DFT results

r²SCAN run on PtCuSn6 (No. 148) finished: electronic density of states near the Fermi level (within about 0.2 eV) = 0.388 states/eV per atom
PBEsol+D3(BJ) run on AgF2 (Immm), +4.5% biaxial strain in the (010) plane finished: electronic density of states near the Fermi level (within about 0.2 eV) = 0.746 states/eV per atom, mean Fermi velocity ⟨vF⟩ = 1.887 10⁵ m/s
r²SCAN run on Sr2Cr2O5 (Pmmm) finished: electronic density of states near the Fermi level (within about 0.2 eV) = 0.541 states/eV per atom, spin polarization near the Fermi level = 98.22 %, highest spin magnetic moment among all atomic sites = 2.399 Bohr magnetons
vdW-DF-cx run on Hf2MoSe4Te2 (No. 187) finished: electronic density of states near the Fermi level (within about 0.2 eV) = 0.312 states/eV per atom
r²SCAN+rVV10 run on Zr2Al3 (No. 63) finished: electronic density of states near the Fermi level (within about 0.2 eV) = 0.346 states/eV per atom
r²SCAN run on CrGa2Sb2 (No. 72) finished: electronic density of states near the Fermi level (within about 0.2 eV) = 0.138 states/eV per atom, spin polarization near the Fermi level = -9.69 %, highest spin magnetic moment among all atomic sites = 2.275 Bohr magnetons; vs measured: CrGa2Sb2 (orthorhombic Iba2): ordered moment 1.5 μB (ceramic, for Cr, SQUID magnetometry)
HSE run on UPtGa5 (P4/mmm) (remark: doubtful: the cells may be in different spin or electronic states, so their differences needn't come from the stated change) finished: electronic density of states near the Fermi level (within about 0.2 eV) = 0.268 states/eV per atom
rev-vdW-DF2 run on Hf2SnS4Te2 (No. 156) finished: electronic density of states near the Fermi level (within about 0.2 eV) = 0.273 states/eV per atom
GGA-PBEsol run on Ti3Co2NiSi3 (No. 38) finished: electronic density of states near the Fermi level (within about 0.2 eV) = 0.759 states/eV per atom
r²SCAN run on TiCo2Sn (No. 123), +0.5% biaxial strain in the (001) plane finished: electronic density of states near the Fermi level (within about 0.2 eV) = 0.201 states/eV per atom, mean Fermi velocity ⟨vF⟩ = 5.455 10⁵ m/s, spin polarization near the Fermi level = 76.99 %, highest spin magnetic moment among all atomic sites = 1.300 Bohr magnetons, E_strain = 0.643 meV atom⁻¹, mean in-plane stress (negative in compression) = 1.400 GPa; vs measured: unstrained TiCo2Sn (Fm-3m): ordered moment 1.03 μB (for Co, Moment per Co)
optB88-vdW run on Ga2AlP2As (No. 139) finished: electronic density of states near the Fermi level (within about 0.2 eV) = 0.491 states/eV per atom
AM05 run on Zr4Pd5In (P4/mmm) finished: electronic density of states near the Fermi level (within about 0.2 eV) = 1.007 states/eV per atom